Computed values

In the lab, ScCl3 (R-3) shows a = 6.384, c = 17.78 Å (BiI3 type). When ScCl₃ (scandium trichloride) (R-3) is calculated with HSEsol, the lattice parameter a is 6.367 Å and the cell length c is 18.973 Å.

As measured, Mn2Sb (P4/nmm) has a = 4.077, c = 6.543 Å (tetragonal Cu2Sb-type, powder, 300 K, XRD Rietveld refinement). We ran BEEF-vdW on tetragonal dimanganese antimonide (P4/nmm) and found that its lattice parameter a is 4.022 Å and its cell length c is 6.608 Å.

When Re₄Si₇ (Cm) is calculated with r2SCAN+rVV10, the enthalpy of formation is -0.4 eV per atom.

In the lab, ZnGdCsTe3 (Cmcm) shows a volume of 35.98 Å³/atom (153 K, diffraction). We ran optB86b-vdW on ZnGdCsTe₃ (Cmcm) and found that its average volume per atom is 36 Å³ per atom.

When Cu₃Ba₂O₄Cl₂ (I4/mmm) is calculated with RPBE, the calculated bandgap energy is 0.0 eV.

When rutile zinc(II) fluoride (P4₂/mnm) is calculated with r2SCAN+D4, the highest Γ phonon frequency (with NAC) is 526 cm^-1.

When cristobalite-type boron orthophosphate is calculated with r2SCANh, the calculated smallest direct gap is 9.52 eV.

In the lab, BaEr2ZnO5 (Pnma) shows a volume of 13.61 Å³/atom (diffraction). When BaEr2ZnO5 (Pnma) is calculated with HSE06+D3, the average volume per atom is 13 Å³ per atom.

In the lab, LiIn (Fd-3m) shows a C11 of 55.89 GPa (single crystal, 293 K, ultrasonic) and a C12 of 41.69 GPa (single crystal, 293 K, ultrasonic). We ran HSE06+D3 on LiIn (Fd-3m) and found that its G_iso is 26.5 GPa, its isotropic Young's modulus is 67.5 GPa, its isotropic Poisson ratio ν is 0.271, its c11 is 62.9 GPa, its c12 is 42.3 GPa and its c13 is 42.3 GPa.

Experiment gives CuSbS2 (Pnma) a formation enthalpy of -126.9 kJ/mol, or -0.3288 eV/atom (powder, 298 K, EMF with a Cu+ solid electrolyte). We ran RPBE on chalcostibite copper antimony disulphide (Pnma) and found that its enthalpy of formation is -0.2 eV per atom.

We ran revTPSS on NiYGe₃ (Cmmm) and found that its average volume per atom is 18 Å³ per atom.

In the lab, GaP (F-43m) shows a bulk modulus of 87.4 GPa (zincblende, EXAFS). We ran HSE on zinc-blende GaP (F-43m) and found that its B_0 is 87 GPa.